Relaxed structures from a DFT study of interstitial W in TeO2 (P41212)

They can include metastable forms and reference structures, such as a clean host or a free molecule. Learned potentials proposed many of the starting structures, and made any amorphous part.

A periodic cell (O32Te16W), relaxed in DD-RSH-CAM with forces of up to 0.25 eV/Å left:
49
Lattice="-9.6885 0 0 0 -9.6885 0 -4.8443 -4.8443 7.7035" pbc="T T T"
Te -4.46 -4.417 0.106
O -7.407 -5.928 0.26
O -8.003 -1.045 0.643
O -2.834 -5.708 0.82
O -3.391 -0.951 0.791
O -9.174 -8.182 0.907
W -6.071 -6.653 0.997
O -4.475 -8.002 1.199
O -9.037 -3.52 1.268
O -4.412 -3.479 1.726
Te -7.567 -2.323 1.889
Te -2.669 -2.211 1.994
Te -7.662 -8.449 2.076
Te -2.39 -6.925 2.127
O -11.132 -10.488 2.482
O -5.977 -10.425 2.514
O -10.587 -5.842 2.643
O -5.891 -5.741 2.663
O -8.603 -11.416 3.333
O -3.657 -11.513 3.526
O -3.467 -6.344 3.521
Te -9.869 -9.823 3.79
Te -4.901 -9.86 3.888
Te -4.843 -4.853 3.92
O -8.396 -6.681 3.982
Te -9.583 -5.194 4.107
O -6.131 -8.235 4.205
O -11.339 -3.606 4.24
O -6.648 -3.584 4.209
O -11.377 -8.362 4.431
O -10.477 -10.859 5.192
O -8.352 -9.219 5.2
O -5.659 -10.836 5.283
O -5.469 -5.76 5.393
Te -11.968 -12.192 5.544
Te -7.377 -7.651 5.468
O -10.458 -5.978 5.531
Te -7.188 -12.232 5.612
Te -12.003 -7.419 5.882
O -13.343 -8.957 6.216
O -13.19 -4.203 6.173
O -8.444 -4.201 6.324
O -6.031 -12.88 6.9
O -10.782 -12.653 6.953
O -6.171 -8.361 7.065
O -10.949 -8.06 7.269
Te -4.848 -4.694 7.332
Te -4.81 -9.48 7.582
Te -9.612 -14.326 7.701
